First-principles data

HSE06 run on Mg₅ZnGe₃O₁₂ [P1] (remark: doubtful: it includes the strain energy of another functional's geometry) finished: ΔE_mix vs. R-3 Zn₂GeO₄ and R-3 Mg₂GeO₄ = -1.301 meV per atom
r²SCAN+SOC run on SrIr₄Zn₈ [C2/m], neutral missing iridium atom (v_Ir), cell size N_atoms = 26 finished: N(E) within ~0.4 eV of E_F = 0.392 states/eV per atom
HSE06 run on B8 AlP, gold-on-aluminum substitution (Au_Al), sublattice concentration 1/18 finished: N(E) within ~0.4 eV of E_F = 0.157 states/eV per atom
HSE06 run on CuGe3As4 [Pmn21], P substituting for As (site 1 of 3), 1 in 16 finished: N(E) within ~0.4 eV of E_F = 0.148 states/eV per atom
PBEsol run on VMoO₅ [P4/n] (remark: doubtful) finished: N(E) within ~0.4 eV of E_F = 0.249 states/eV per atom, spin polarisation of the electronic states near the Fermi level = 23.06 %, maximum spin magnetic moment on a single atom = 0.541 Bohr magnetons; vs measured: ordered moment = 0.41 μB (for V, 2 K, neutron powder diffraction)
MS1 run on Ti₃Mo₁₃ [Amm2], neutral missing molybdenum atom (v_Mo) (site 4 of 7), Ti-rich case, periodic cell with 32 atoms (remark: doubtful: it includes the strain energy of another functional's geometry) finished: energy of formation = 3.8 eV
LDA run on Y4PSe2S [P2/m], Br substituting for S, 1 in 4 (remark: doubtful: it includes the strain energy of another functional's geometry) finished: substitution energy = 2.1 eV
r2SCAN run on Ac₃O₄I [P4/mmm] finished: unit-cell parameter a = 4.275 Å, unit cell dimension c = 10.17 Å
PBEsol run on WC-type MoC, antimony-on-molybdenum substitution (Sb_Mo), sublattice concentration 1/18 finished: substitution energy = 5.7 eV
PET-OMat-S (machine-learned potential) run on Pd₄Cu [I4/mmm], nickel-on-copper substitution (Ni_Cu), sublattice concentration 1/5 finished: substitution energy = 0.3 eV
HSE06 run on Pd₇Ni₅, film with its surfaces parallel to the (100) planes, around 11 Å in thickness finished: theoretical VBM–CBM gap = 0.0 eV
r2SCAN run on Ta₃Nb₂W₅ [P2/m] finished: volume per atom = 17 Å3/atom